Calculated properties

| formula | symmetry | experiment | method | remark | computed E_gap [eV] |
|---|---|---|---|---|---|
| Ca2PbGeTe4 | Cmmm | - | G0W0 with spin-orbit coupling | - | 0.66 |
| monoclinic Ag6PbSnGe6Si2P12 | Cm | - | HSE | - | 0.70 |
| monoclinic Ca2AgTaO6 | P2_1/m | - | HSE | - | 1.67 |
| monoclinic ordered In0.5Ga0.5S | P2/m | - | r²SCAN+rVV10 | - | 2.20 |
| tetragonal SiTe2 | I4_1/acd | - | HSE | - | 1.81 |
| rhombohedral KScS2 | R-3m | - | GW (G0W0 from r²SCAN) | - | 3.51 |
| monoclinic InSb3O6 | P2_1 | - | r²SCAN+rVV10 | - | 2.20 |
| tetragonal Rb4KBa | P4/mmm | - | r²SCAN | - | 0.00 |
| orthorhombic KBaBiUO7 | Imma | - | HSE | - | 2.67 |
| GeSe | Cmcm | GeSe (Pnma): band gap = 1.0 eV (single crystal, optical absorption) | HSE06 with spin-orbit coupling | - | 0.78 |
| CuVF6 | P-1 | - | HSE | - | 3.41 |
| trigonal PbBi2MgTi2O9 | P3c1 | - | HSE | - | 4.10 |
| trigonal Al7BN8 | P3m1 | - | an optimally tuned hybrid | - | 5.97 |
| trigonal Nb3TeBr4Cl3 | P3m1 | - | DD-r²SCANH with spin-orbit coupling | - | 1.96 |
| orthorhombic SrIn2Se2S2 | F222 | - | HSE | - | 2.90 |
| rhombohedral Pb6SnAs7 | R-3 | - | r²SCAN | - | 0.00 |
| monoclinic WSiO5 | C2/c | - | r²SCANh | - | 3.71 |
| orthorhombic Al2TeO6 | Pbcn | - | HSE | - | 4.46 |
| tetragonal ordered Ba0.25Sr0.75TiO3 | I4mm | Ba0.25Sr0.75TiO3 (alloy, Pm-3m): band gap = 3.4 eV (film, UV-vis spectrophotometry) | HSE | - | 3.34 |
| tetragonal ordered Mg0.4Cd0.2Zn0.4S | I-4m2 | - | HSE | - | 3.36 |
| monoclinic Cs3BaZrSbTe3 | P2_1/c | - | HSE | - | 2.24 |
| Li4Al8Nb3VN16 | P21 | - | HSE | - | 3.09 |
| monoclinic SrOs3RhB4 | Pc | - | r²SCAN | - | 0.00 |
| rhombohedral Mo3Re2C4 | R3m | - | r²SCAN | - | 0.00 |
| orthorhombic Nd3NiGa10 | Pmmm | - | r²SCAN | 4f levels left out | 0.00 |
| orthorhombic As2TeS2 | Pnn2 | - | HSE | - | 1.87 |
| orthorhombic MgAl2As2Se | Pmn2_1 | - | HSE | - | 2.24 |
| monoclinic Al2O3 | Cm | Al2O3 (phase not stated): band gap = 9.0 eV | HSE | - | 5.62 |
| orthorhombic Sr2HfSe4 | Pbam | - | HSE | - | 1.82 |
| Heusler Ru2HfSn | - | - | HSE | - | 0.36 |
| monoclinic OsAs4 | P2_1/c | - | HSE | - | 0.51 |
| hexagonal ZrAt2 | P6_3/mmc | - | HSE06+D3 | - | 0.52 |